DFT results

When trigonal ordered Sn$_{0.5}$Si$_{0.5}$O$_{2}$ (space group P-3m1) is calculated with PBE+D3(BJ), the calculated band gap is 1.7 eV.
When AlB5N3As3 (space group C2) (on the lattice of AlB5N3P3) is calculated with HSE06@PBE, the calculated band gap is 1.4 eV.
When tetragonal LaBiAl$_{2}$O$_{6}$ (space group I-42m) (at p = 1.5 GPa) is calculated with DFT (PBE), the calculated band gap is 2.6 eV.
When rhombohedral ordered W$_{0.5}$Mo$_{0.5}$SSe (space group R3m) is calculated with GFN1-xTB (tight binding), the calculated band gap is 1.0 eV. As measured, W0.5Mo0.5SSe (alloy, P63/mmc) has an optical gap of 1.74 eV (nanostructure, UV-Vis absorbance).
When pyrite iron(II) disulfide is calculated with GW (G0W0 from PBE) (remark: doubtful: the step to a band edge, which was taken from another method's bands, may not hold here), the calculated band gap is 0.0 eV.
We ran B3LYP on CaCl2 (space group P42/mnm) (at 3 GPa) and found that its calculated band gap is 7.2 eV. As measured, CaCl2 (Pnnm) at ambient pressure has a band gap of 10.5 eV (single crystal, XPS and quantum yield).
When trigonal HfSi$_{3}$O$_{8}$ (space group P3m1) is calculated with r2SCAN meta-GGA, the calculated band gap is 5.0 eV.
We ran DFT (PBE) on W2CSi (space group P-6m2) and found that its calculated band gap is 0.0 eV.
We ran DFT-LDA on SnO2 (space group P6222) and found that its calculated band gap is 2.0 eV. Experimentally, SnO2 (tetragonal) has a band gap of 3.6 eV (bulk value).
We ran B3PW91 on monoclinic Ge$_{2}$Si (space group C2/m) ((001) plane strained biaxially by +0.5%) and found that its calculated band gap is 1.4 eV.
When monoclinic ordered PtNiGe$_{0.25}$Si$_{1.75}$ (space group Pm) is calculated with DFT (PBE), the calculated band gap is 0.0 eV.
We ran PBE+D3(BJ) on trigonal VPt$_{3}$Se$_{8}$ (space group P-3m1) (-2% uniaxial deformation along [1-100]) and found that its calculated band gap is 0.0 eV.
We ran PBE0@PBE on orthorhombic disilicon dinitride oxide (space group Cmc2$_{1}$) (under biaxial strain of +1% in the (001) plane, other dimensions fixed) and found that its calculated band gap is 7.0 eV.
When tetragonal BaMn$_{2}$Sb$_{2}$ (space group I4/mmm) is calculated with r2SCAN meta-GGA (remark: not the ground state), the calculated band gap is 0.0 eV. In the lab, it shows a band gap of 0.41 eV (tetragonal ThCr2Si2-type, four-probe electrical resistivity).
We ran HSE06 hybrid DFT on trigonal Ti$_{2}$Si$_{3}$C$_{5}$ (space group P3m1) and found that its calculated band gap is 2.0 eV.
We ran PBE0@PBE on KNaNb2O6 (space group R3) and found that its calculated band gap is 4.9 eV.
When tetragonal ZnSbBiSe (space group P4/nmm) (at p = 3 GPa) is calculated with optB88-vdW, the calculated band gap is 0.0 eV.
When monoclinic ordered Si$_{1.5}$Ge$_{1.5}$N$_{4}$ (space group Pm) ((010) plane strained biaxially by +2.25%) is calculated with DFT (PBEsol), the calculated band gap is 2.7 eV.
We ran DFT (PBEsol) on rhombohedral Pb$_{5}$C$_{4}$Ge (space group R3m) (at p = 1.5 GPa) and found that its calculated band gap is 0.0 eV.
When trigonal In$_{5}$BN$_{6}$ (space group P3m1) is calculated with DFT (PBEsol), the calculated band gap is 0.0 eV.
When rhombohedral BaSnCl$_{4}$ (space group R-3m) is calculated with HSE06 hybrid DFT, the calculated band gap is 4.7 eV.
We ran DFT (PBEsol) on tetragonal Co$_{4}$FePt$_{3}$ (space group I4/mmm) and found that its calculated band gap is 0.0 eV.
When rhombohedral potassium niobium oxide (space group R-3) is calculated with GLLB-SC, the calculated band gap is 6.5 eV.
We ran r2SCAN meta-GGA on defect chalcopyrite mercury thiogallate (space group I-4) and found that its calculated band gap is 1.9 eV. Experimentally, it has a band gap of 2.84 eV.